Calculated properties

* RbBiO2 (space group C2/c, no. 15): SevenNet-0 (machine-learned potential) formation energy -1.39 eV/atom
* Ca2Au2Pb(100) (space group P4/mbm, no. 127), 3.9 Å film: PBE surface energy 0.91 J/m2
* ordered Cd0.25Zn0.75O (space group Amm2, no. 38): PBE+U hole mass (harmonic mean over directions) 0.559 m_e
* α-GeTe (space group R3m), (11-20) surface, 8.3 Å film: PBE (remark: doubtful: it includes the strain energy of another functional's geometry) surface energy 0.24 J/m2
* MoVSTe3 (space group P3m1, no. 156), v_Te× defect (site 2 of 3), 24-atom cell: rVV10 (remark: doubtful: the average over energy may be far from the value at the Fermi level itself, and can even change the other way) density of states within about 0.4 eV of the Fermi level 0.469 states/eV per atom
* Li2Sn5(100) (space group P4/mbm, no. 127), 10.2 Å film: vdW-DF-cx computed band gap 0.00 eV
* alpha-MgCl2, nanosheet, 2 layers: PBE+D3(BJ) electron affinity 2.29 eV
* In3P2Sb(010) (space group Imm2, no. 44), 12.9 Å film: AM05 ionization energy 4.47 eV
* K2RbTi3P3Br6 (space group P-62m, no. 189): PBEsol computed band gap 0.00 eV
* KLiAu2S2(010) (space group Amm2, no. 38), 14.7 Å film: PBEsol (remark: doubtful: it includes the strain energy of another functional's geometry) surface energy 0.05 J/m2
* Fe2P (space group P-62m), Ni substituting for Fe (15-fold site), 5.56% Ni: PBEsol density of states within about 0.4 eV of the Fermi level 0.941 states/eV per atom, spin polarisation near the Fermi level -37.30 %, net spin moment of the cell 23.2 μB, largest spin moment on one atom 2.106 μB
* Ta2O5 (space group Pmmn, no. 59): LDA (remark: doubtful: it includes the strain energy of another functional's geometry) formation energy -3.23 eV/atom; vs measured: Ta2O5 (β): formation enthalpy -489 kcal/mol (powder, 298.15 K, combustion bomb calorimetry)
* TaN, (11-20)-oriented film, about 7 Å thick, with V for the outermost Ta: r2SCAN work function 4.01 eV
* GaAl2As3 (space group Cm, no. 8), V_As× defect (site 1 of 6), 36-atom cell, from the pure elements: r2SCAN formation energy 4.40 eV
* Li8PbO6 (space group R-3, no. 148), Li_i× defect, 30-atom cell: PBEsol (remark: doubtful) net spin moment of the cell 0.123 μB, largest spin moment on one atom 0.031 μB
* α-GeSe, nanosheet, 1 layer: PBE0@PBE computed band gap 2.22 eV; vs measured: GeSe (Pnma): band gap 1.26 eV (nanostructure, 4 layers, diffuse reflectance)
* Mg4GeSiO8 (space group Ima2, no. 46), V_Mg× defect (site 3 of 4), 28-atom cell, from the pure elements: LDA (remark: doubtful: it includes the strain energy of another functional's geometry) formation energy 9.31 eV
* merenskyite (PdTe2), under +0.8% of biaxial strain in the (0001) plane: PBEsol density of states within about 0.4 eV of the Fermi level 0.430 states/eV per atom
* SrSnP(100) (space group P4/nmm, no. 129), 4.3 Å film: PBEsol mean distance to the nearest neighbour 2.589 Å, distance between the film's outermost nuclei 2.077 Å, shortest distance between two atoms 2.437 Å
* monoclinic ZrO2(010), 10.5 Å film: LDA ionization energy 4.00 eV
* TiRuSi (space group Pnma, no. 62): PBEsol (remark: doubtful: the average over energy may be far from the value at the Fermi level itself, and can even change the other way) density of states within about 0.4 eV of the Fermi level 0.615 states/eV per atom
* Sn4P3(10-11) (space group R-3m, no. 166), 3.5 Å film: PBE surface energy 0.40 J/m2
* ScNbC2(11-20) (space group R-3m, no. 166), 4.8 Å film: r2SCAN work function 3.81 eV
* ordered Ta0.5Nb0.5P (space group Pc, no. 7): PET-OMAD-S (machine-learned potential) volume 15.5 Å³/atom